Simulation summary

Calculations on Na2LiH2At (I4/mmm) with r²SCAN yield a static permittivity of 13.1. With r²SCAN, we obtain for NaAlAsH (P63mc, hexagonal) (at 6 GPa) a static permittivity of 8.7. With GGA-PBEsol, we obtain for CuBOSe (Cc) (remark: doubtful) a static permittivity of 16.2. With GGA-PBEsol, we obtain for NaBaCaAgBr6 (R3) a static permittivity of 7.6. Calculations on NaLaIn2Br6 (R3) with GGA-PBEsol yield a static permittivity of 12.0. Calculations on rocksalt CaO (-0.8% biaxial strain in the (111) plane) with GGA-PBEsol yield a static permittivity of 15.2. Experimentally, unstrained CaO (Fm-3m) has a static permittivity of 11.8 (283 K, at 2 MHz). Calculations on Ba2TiPtO6 (Fm-3m, cubic) with GGA-PBEsol (remark: doubtful) yield a static permittivity of 36.9. Calculations on cubic perovskite SrSiO3 (at 15 GPa) with r²SCAN+D4 yield a static permittivity of 14.4. In the lab, SrSiO3 (C2/c) at ambient pressure shows a static permittivity of 7 (approximate value). Calculations on RbNbO3 (R3m) (on the lattice of KNbO3) with r²SCAN yield a static permittivity of 33.3. Measurements on unstrained RbNbO3 (Amm2) find a static permittivity of 76 (powder, 200 K, dielectric measurement). Calculations on InGaB2N4 (Amm2) (+1.2% uniaxial strain along [010]) with GGA-PBEsol yield a static permittivity of 17.4. Calculations on Al3BAs2P2 (Fmm2) with GGA-PBEsol (remark: doubtful) yield a static permittivity of 11.8. Calculations on YCuSnSe2S (Cc, monoclinic) with r²SCAN yield a static permittivity of 20.8. With r²SCAN, we obtain for Sr2ScO3Cl (P4/nmm) a static permittivity of 25.8. With GGA-PBEsol, we obtain for LuO2 (C2/m, monoclinic) a static permittivity of 11.0. With GGA-PBEsol, we obtain for hexagonal delafossite YCuO2 (-0.8% uniaxial strain along [0001]) a static permittivity of 11.0. With r²SCAN, we obtain for ordered BaS0.25Se0.75 (Cmmm, orthorhombic) (-1.2% biaxial strain in the (100) plane) a static permittivity of 12.4. With GGA-PBEsol, we obtain for Sr2AuO2Br (R-3m, rhombohedral) (on the lattice of Ba2AuO2Br) a static permittivity of 13.1. With GGA-PBEsol, we obtain for Rb3ScBr6 (R-3, rhombohedral) a static permittivity of 6.6. Calculations on Ba2YAg5S6 (C2/m, monoclinic) with GGA-PBEsol yield a static permittivity of 15.5. Calculations on TeO3 (Pnna, orthorhombic) with r²SCAN yield a static permittivity of 8.6. With r²SCAN, we obtain for antifluorite Mg2C (+3% biaxial strain in the (001) plane) a static permittivity of 17.4. Calculations on ScVO4 (Cmcm, orthorhombic) with GGA-PBEsol yield a static permittivity of 14.5. Calculations on ordered BeCd0.25Zn0.75Se2 (P3m1, trigonal) with GGA-PBEsol yield a static permittivity of 9.1. Calculations on Sc2O2S (P-3m1, trigonal) with N12 yield a static permittivity of 20.2.